DFT results

formula, space group, system, method, remark, result, measured
anosovite-type tritantalum pentanitride, -, -, PET-OMat-S (machine-learned potential), -, formation energy -1.11 eV/atom, "formation enthalpy -849.8 kJ/mol (powder, high-temperature oxide melt drop solution calorimetry)"
bcc Fe, Im-3m, "(111) surface, 4.9 Å film", PET-OMat-S (machine-learned potential), -, surface energy 2.76 J/m2, Fe (Im-3m): mean surface energy 2.17 J/m²
Ta2NbIr, "Fm-3m, No. 225", -, r2SCAN, -, lattice constant a 6.440 Å, -
LaTaO4, P2/c, "(010) surface, 17.0 Å film", vdW-DF-C09, -, electron affinity 2.94 eV, -
lead monosulfide (PbS), -, "film, in (001) orientation,, ~15 Å thick", r2SCAN, -, calculated band gap 0.92 eV, -
cesium dichloroiodate (CsICl2), "R-3m, No. 166", "(11-20) surface, thickness t = 6.0 Å", LDA, -, surface energy 0.13 J/m2, -
AuGaO3(010) surface, "Cc, No. 9", thickness t = 18.8 Å, PBEsol, -, mean distance to the nearest neighbour 1.924 Å; distance between the film's outermost nuclei 17.45 Å; shortest distance between two atoms 1.794 Å, -
CdGa2, P-3m1, "Al substituting for Ga, 1 in 18", PBE, doubtful, substitution energy 0.16 eV, -
Si3H, -, "substitutional antimony on the silicon site (site 2 of 3) in a sheet, site fraction 1/24", HSE06, doubtful, work function 3.38 eV, -
Ga3Te2Se, -, 2D slab, HSE06, -, calculated widest gap near the Fermi level 2.441 eV; calculated gap between filled and empty levels 2.441 eV, -
Pb2SSe, "R-3m, No. 166", -, HSE06, -, calculated band gap 0.69 eV, "PbS0.5Se0.5 (alloy, Fm-3m): band gap 0.33 eV (300 K)"
PbCaH4, Pmn21, "(100) surface, 7.2 Å film", PBEsol, -, calculated band gap 0.97 eV, -
Fe2SeTe, Pmmn, "(100) surface, 7.8 Å film", PBEsol, -, mean distance to the nearest neighbour 2.382 Å; distance between the film's outermost nuclei 8.070 Å; shortest distance between two atoms 2.308 Å, -
BeMgO2, P3m1, "(11-20) surface, 6.1 Å film", PBE, -, electron affinity 2.11 eV, -
molybdenum diphosphide (MoP2), "C2/m, No. 12", -, WC, -, density of states within about 0.4 eV of the Fermi level 0.276 states/eV per atom, -
LiAlO2, P41212, "(001) surface, 9.4 Å film", HSE06, -, ionization energy 7.49 eV, -
Ni8CO, P4/mmm, "neutral O vacancy, 40-atom cell, from the pure elements", PBEsol, -, formation energy 0.59 eV, -
Ga2AlNP2(100) surface, "Imm2, No. 44", thickness t = 5.5 Å, PBE, -, electron affinity 4.72 eV, -
Ga4AlPAs4(010) surface, "Cm, No. 8", thickness t = 4.0 Å, PBEsol, -, mean distance to the nearest neighbour 2.359 Å; distance between the film's outermost nuclei 2.616 Å; shortest distance between two atoms 2.289 Å, -
Al3NPAs, Imm2, "(010) surface, 7.4 Å film", LAK, -, ionization energy 4.95 eV, -
TiCuAl4(100) surface, "P4/nmm, No. 129", thickness t = 6.0 Å, PBE, -, work function 4.28 eV, -
B2 cobalt monoaluminide, -, "neutral oxygen interstitial defect, periodic cell with 32 atoms", PBEsol, -, density of states within about 0.4 eV of the Fermi level 0.446 states/eV per atom, -
LiAgF2, Pmn21, "(110) surface, 8.5 Å film", SCAN, doubtful: it includes the strain energy of another functional's geometry, surface energy 0.30 J/m2, -
InGaSe2, P63mc, -, r²SCAN+D4, -, hole mass (harmonic mean over directions) 0.266 m_e, -